First-principles data

- GeSn5 (#156), uniaxial strain ε = -3% along [0001]: PET-OMAD-S (machine-learned potential) volume per atom 32.3 A^3/atom
- ZrPtSi (F-43m): r2SCAN meta-GGA volume per atom 19.0 A^3/atom [experimental value: ZrPtSi (Pnma): volume 16.17 Å³/atom (295 K, diffraction)]
- TiMo (Cmmm), +2% uniaxial strain along [001]: MACE-MPA-0 (machine-learned potential) volume per atom 16.1 A^3/atom
- L12 YAl3 (Pm-3m): DFT (PBE) volume per atom 19.3 A^3/atom
- AuPdSn2 (P-31m), at 2 GPa: DFT (PBEsol) volume per atom 20.6 A^3/atom
- FeCo6 (#166), (0001) in-plane biaxial strain of +0.75%: PET-OMat-S (machine-learned potential) volume per atom 11.1 A^3/atom
- CuAlCr4S8 (#216): DFT (PBEsol) volume per atom 16.9 A^3/atom
- LiMg2 (P63/mmc), +2% uniaxial strain along [0001]: DFT (PBEsol) volume per atom 21.7 A^3/atom
- Cu3PdN (#221), (110) in-plane biaxial strain of +3%: SevenNet-l3i5 (machine-learned potential) volume per atom 12.0 A^3/atom
- B2 NiMn (#221), P = 10 GPa: DFT (PBEsol) volume per atom 11.2 A^3/atom [experimental value: NiMn (P4/mmm) at ambient pressure: volume 11.89 Å³/atom (diffraction)]
- sodium molybdate (Na2MoO4) (#227), (001) in-plane biaxial strain of -1%: r2SCAN meta-GGA volume per atom 13.1 A^3/atom [experimental value: unstrained Na2MoO4 (Fd-3m): volume 13.50 Å³/atom (298 K, diffraction)]
- Ga5AlP5As (#8), P = 0.5 GPa: DFT (PBE) volume per atom 21.7 A^3/atom